Computed values

InAlO3 in Cm / DFT-PBE / E_f -2.16 eV atom⁻¹
PbPSe3, freestanding sheet / DFT (LDA) (remark: doubtful: it includes the strain energy of another functional's geometry) / E_f -0.22 eV atom⁻¹
PdS in P63/mmc / DFT (LDA) (remark: doubtful: it includes the strain energy of another functional's geometry) / E_f -0.31 eV atom⁻¹ [observed: PdS (P42/m): formation enthalpy -18 kcal/mol (298 K)]
AuCuSn2 in P-31m / DFT-PBE (remark: doubtful: it includes the strain energy of another functional's geometry) / E_f -0.09 eV atom⁻¹
In3Ag5O4 in P2 / DFT-r2SCAN / E_f -0.35 eV atom⁻¹
Ca5ZnO6 in Amm2 / DFT-PBEsol / E_f -2.66 eV atom⁻¹
Ga2AlP3 in Cm, Cm order with 44% unlike pairs / PET-OMAD-S (machine-learned potential) / E_f -0.46 eV atom⁻¹
gamma-Si3N4 / MACE-MPA-0+D3(BJ) (machine-learned potential) / E_f -1.20 eV atom⁻¹ [observed: formation enthalpy -776 kJ/mol (powder, oxide melt drop solution calorimetry)]
Ag3Ga4 in Amm2 / DFT-r2SCAN / E_f 0.10 eV atom⁻¹
K6NbAsSe8 in R3 / DFT-PBE / E_f -0.97 eV atom⁻¹
cubic Laves phase LuFe2, spins ferromagnetic / DFT-PBEsol (remark: doubtful: it includes the strain energy of another functional's geometry) / E_f -0.18 eV atom⁻¹
ordered W0.5Mo0.5S1.5Se0.5 in P3m1 / DFT (LDA) / E_f -0.95 eV atom⁻¹